Formula, Space group, System, Theory, Remark, Result, experiment
TaVC2, P-6, -, MACE-MPA-0 (machine-learned potential), -, VRH shear modulus G 33.75 GPa; E_VRH 96.52 GPa; second-order elastic constant C11 219.4 GPa; second-order elastic constant C12 213.7 GPa; second-order elastic constant C13 198.1 GPa; second-order elastic constant C33 539.3 GPa, -
NbRuN₂ (niobium ruthenium nitride), No. 174, -, PBEsol, -, length of lattice vector a 5.114 Å; c 5.710 Å; ρ_calc 8.551 g/cc; average distance from each atom to its closest neighbor 2.013 Å; min. Nb–1NN distance 2.129 Å; distance from niobium to the furthest atom in its first coordination sphere 2.155 Å, -
Ti₂AuCuSi₄ (titanium gold copper silicide), No. 115, at a pressure of 10 GPa, r2SCAN, -, "near-Fermi-level density of states (DOS, window half-width ≈ 0.2 eV) 0.414 states/eV per atom", -
FeAgSnSb (iron silver tin antimonide), No. 31, -, r2SCAN, doubtful: it includes the strain energy of another functional's geometry, formation enthalpy 0.3 eV atom⁻¹, -
CeNi2B2C, I4/mmm, -, PBEsol, -, ρ_calc 7.420 g/cc; average distance from each atom to its closest neighbor 1.862 Å; length of lattice vector a 3.596 Å; c 10.08 Å; average nearest-neighbor distance at the 4-coordinate Ce site 2.543 Å, a = 3.645 Å (298 K)
BiCl₃ (bismuth chloride), -, "two-dimensional (2D) nanosheet, under an in-plane biaxial strain of +1.2%", HSE06@PBE, -, E_vac − E_CBM 4.1 eV, -
ordered In₀.₂₅Ga₀.₇₅S, No. 156, -, PBE+D3(BJ), -, average volume per atom 23 A^3/atom, -
Y₅Ga₂N₇ (yttrium gallium nitride), No. 160, with the lattice vectors of In₅Ga₂N₇, PBEsol, doubtful, hole conductivity effective mass (directional harmonic mean) 5.774 m_e, -
quartz (SiO₂), No. 154, -, PBEsol, -, calculated direct band gap 5.991 eV, "SiO2 (P42/mnm): optical gap 8.75 eV (single crystal, 290 K, optical absorption threshold)"
Hf₃GeO₈, No. 215, (111)-plane biaxial strain: -1%, PBE, -, calculated direct band gap 4.380 eV, -
PbFCl-type BaFBr, -, -, r2SCAN, -, ρ_calc 5.144 g/cc; average distance from each atom to its closest neighbor 2.917 Å; length of lattice vector a 4.522 Å; average nearest-neighbor distance at the 9-coordinate Br site 3.429 Å, "density 4.96 g/cm³ (291 K), a = 4.508 Å"
Hf₆AlSiC₄, No. 187, -, PET-MAD-S 1.6 (machine-learned potential), -, second-order elastic constant C44 129.9 GPa, -
T2-MgAl₂C₂, -, (11-20)-plane biaxial strain: -2.4%, PBEsol, "doubtful: the k-points may have missed a band edge, or a crossing of bands", CBM effective mass 0.39 m_e, -
tetragonal LaC2, I4/mmm, at 8 GPa, revPBE+D3(BJ), -, "near-Fermi-level density of states (DOS, window half-width ≈ 0.2 eV) 0.318 states/eV per atom; avg. Fermi velocity vF 7.607 10⁵ m/s", -
ZnTe (zinc telluride), No. 181, -, PET-MAD-S 1.6 (machine-learned potential), -, ΘD (elastic) 248.7 K, ZnTe (F-43m): Debye temperature 223.2 K (0 K value from elastic constants)
rocksalt ZrN, -, (001)-plane biaxial strain: -3%, RPBE, -, average volume per atom 12 A^3/atom, unstrained ZrN (Fm-3m): volume 11.99 Å³/atom (diffraction)